| formula | space group | case | theory | volume [Å³/atom] | experimental value |
|---|---|---|---|---|---|
| carborundum | No. 12 | - | DFT (PBEsol) | 11 | SiC (R3m): volume 10.34 Å³/atom (diffraction) |
| Sc2PBi | No. 194 | at 1.5 GPa | hybrid DFT (HSE06) | 22 | - |
| tantalum monosulfide | No. 194 | - | DFT (PBEsol) | 15 | - |
| AlCaBa2 | No. 123 | - | OFR2 | 43 | - |
| caesium selenide | No. 225 | - | PET-OMat-S+D3(BJ) (machine-learned potential) | 49 | - |
| RuGe2 | No. 12 | -0.5% [100] uniaxial strain | DFT (LDA) | 15 | - |
| L12 FePd3 | Pm-3m | +3% biaxial strain in the (110) plane | MEAM (force field) | 15 | - |
| NaCl-type magnesium telluride | - | - | PET-OMat-S (machine-learned potential) | 27 | MgTe (P63mc): volume 33.00 Å³/atom (diffraction) |